First-principles data

rhombohedral FrPtF6 (#166), silver substituting for platinum, 1 in 4; r2SCAN; density of states within about 0.4 eV of the Fermi level: 0.750 states/eV per atom
rhombohedral In3Se (#166), (10-10) surface plane, 6.8 Å film; r2SCAN; work function: 4.00 eV
tetragonal BaAg2Ge2 (#139), (1 0 0) surface plane, 6.8 Å film; r2SCAN+SOC; density of states within about 0.2 eV of the Fermi level: 0.418 states/eV per atom
2H-WSe2, lutetium substituting for tungsten, 1 in 8; r2SCAN+D3(BJ); lattice constant a: 3.365 Å; lattice constant c: 13.00 Å; mean distance from the doped site to its 6 nearest neighbours: 2.667 Å; change in volume per atom: 3.548 %
tetragonal Y5Al3C4 (#127), boron substituting for carbon (next to 2 Al), 12.5% B; LDA; density of states within about 0.4 eV of the Fermi level: 0.378 states/eV per atom
Ni3InBi (P-6m2), (11-20) surface, 8.5 Å film; PBEsol; surface energy: 0.95 J/m2
Ca6Sc2Cu5Au3 (I4mm); SevenNet-0 (machine-learned potential); shear modulus (Hill average): 18.72 GPa; Young's modulus (Hill average): 50.30 GPa; highest zone-centre vibration of the computed cell: 197.9 cm⁻¹; energy of mixing from Ca3ScAu4 and Ca3ScCu4 in the P4/mmm structure: 5.639 meV/atom; Poisson's ratio (Hill average): 0.343; longitudinal speed of sound in a polycrystal: 3.643 km/s
RhIr2Te6 (C2/m), (110) surface, 7.9 Å film; HSE06; calculated band gap: 0.00 eV
cubic MgHg3Te4 (#215); HSE06; calculated widest gap near the Fermi level: 0.795 eV; calculated gap between filled and empty levels: 0.795 eV
Au5AgSb (P4/mmm); TM; density of states within about 0.4 eV of the Fermi level: 0.366 states/eV per atom
orthorhombic AgCu2PS4 (#31); r2SCAN; lattice constant a: 7.631 Å; lattice constant b: 6.268 Å; lattice constant c: 6.176 Å; vs experiment: a = 7.632, b = 6.292, c = 6.176 Å (single crystal, 293 K, single-crystal X-ray diffraction, on the paper's own axes)
rhombohedral Sc4Ru2PdGa (#166), (11-20) surface plane, 6.8 Å film; r2SCAN; work function: 3.91 eV